MoTiCSi [R3m, #160] (at 3 GPa) was studied in MACE-MPA-0 (machine-learned potential), where its volume equals 12.8 Å^3/atom. LaFe2Si [P63/mmc, #194] was studied in LAK, where its D(E) averaged from about 0.2 eV below to about 0.2 eV above E_F equals 0.653 states/eV per atom, its electron spin polarization in an energy window around E_F equals -48.85 % and its highest spin moment of any atom equals 2.596 μ_B. VNi5As [P4/mmm] was studied in PET-OMat-S (machine-learned potential), where its incompressibility equals 169 GPa. Within WC, Sc2FeCo3 [R-3m] (+1.6% biaxial strain in the (0001) plane) is found to have a net spin moment of 0.62 Bohr magnetons per atom. TbTe [Fm-3m] (-2% biaxial strain in the (110) plane) was studied in LDA (VWN), where its net spin moment equals 2.78 Bohr magnetons per atom. Within r²SCAN+rVV10, MgAgAlSe3 [Cc] (remark: doubtful: it includes the strain energy of another functional's geometry) is found to have a total energy minus that of the Cm configuration in which 71% of pairs are unlike of -9.304 meV per atom. Ca2Ni6GaC [R-3m, #166] was studied in PBEsol, where its volume equals 13.8 Å^3/atom. C4H6N2Se3 [P21/c, #14] was studied in rVV10, where its volume equals 13.3 Å^3/atom. Within r2SCAN, Rh3Pt4 [Immm, #71] is found to have a lattice parameter along the a axis of 2.748 Å, a lattice constant b of 3.878 Å, a c lattice constant of 19.26 Å, a volumetric mass density of 17.62 g/cm3, an average nearest-neighbor distance ⟨d_NN⟩ of 2.732 Å and a d_min(Rh–first shell) of 2.725 Å. Within PET-OMat-S (machine-learned potential), AuAgCo2In2 [P3m1, #156] is found to have a formation energy from the elements of 0.16 eV/atom. Within HSE06, Sr2In3GaO8 [R-3m, #166] is found to have a lattice parameter along the a axis of 6.654 Å, a c lattice constant of 15.75 Å, a volumetric mass density of 5.917 g/cm3 and an average nearest-neighbor distance ⟨d_NN⟩ of 2.134 Å. Co2AgCu2 [I4mm, #107] was studied in SCAN+rVV10 (remark: doubtful: it includes the strain energy of another functional's geometry), where its formation energy from the elements equals 0.15 eV/atom. AgAuZnSiSe4 [I-4, #82] was studied in HLE16, where its hole conductivity effective mass (directional harmonic mean) equals 1.012 m_0. Within PBEsol, HfO2 [P42/nmc] (-0.8% uniaxial strain along [110]) is found to have a volume of 10.7 Å^3/atom. As measured, unstrained HfO2 (P21/c) has a volume of 11.53 Å³/atom (diffraction). TaPt4S7Se3 [P3m1, #156] was studied in r²SCAN+D3(BJ), where its lattice parameter along the a axis equals 3.559 Å, its c lattice constant equals 27.05 Å, its volumetric mass density equals 7.963 g/cm3, its average nearest-neighbor distance ⟨d_NN⟩ equals 2.432 Å, its d_min(Se–first shell) equals 2.472 Å and its d_max from Se to its first coordination shell equals 2.613 Å. C2H8MgN2O4S2 [P21/c, #14] (at 8 GPa) was studied in PET-OMat-S+D3(BJ) (machine-learned potential), where its volume equals 9.0 Å^3/atom. Within MACE-MPA-0 (machine-learned potential), anatase (titanium dioxide) is found to have a volume of 11.8 Å^3/atom. When it is measured, the volume is 11.17 Å³/atom (diffraction). Within PBEsol, CaIn2GeCl6 [R3, #146] is found to have a m_e* of 0.94 m_0. Fe2S3N [Pm] was studied in HSE06 (remark: doubtful), where its theoretical energy band gap equals 0.54 eV. Within PBEsol, ErLa2O4Cl [P4/mmm, #123] (remark: not the ground state; doubtful: the run may have ended in a false, metastable or unconverged electronic or spin state) is found to have a c lattice constant of 9.031 Å. CoPt [P-3m1] (+0.5% biaxial strain in the (0001) plane) was studied in LAK, where its net spin moment equals 1.17 Bohr magnetons per atom. When unstrained CoPt (CuAu type, P4/mmm) is measured, the saturation moment per atom is 1 μB (0 K, ordered state). Within HSE06, Hf2ZrN2 [R3m] (at 2.5 GPa) is found to have a theoretical energy band gap of 0.00 eV. CrMoO6 [P4/mmm, #123] was studied in LAK, where its volume equals 12.9 Å^3/atom. Ca6SO2Br6 [P-31m] (on the lattice of Ca6SO2Cl6) was studied in HSE06+D3(BJ), where its m_e* equals 0.62 m_0.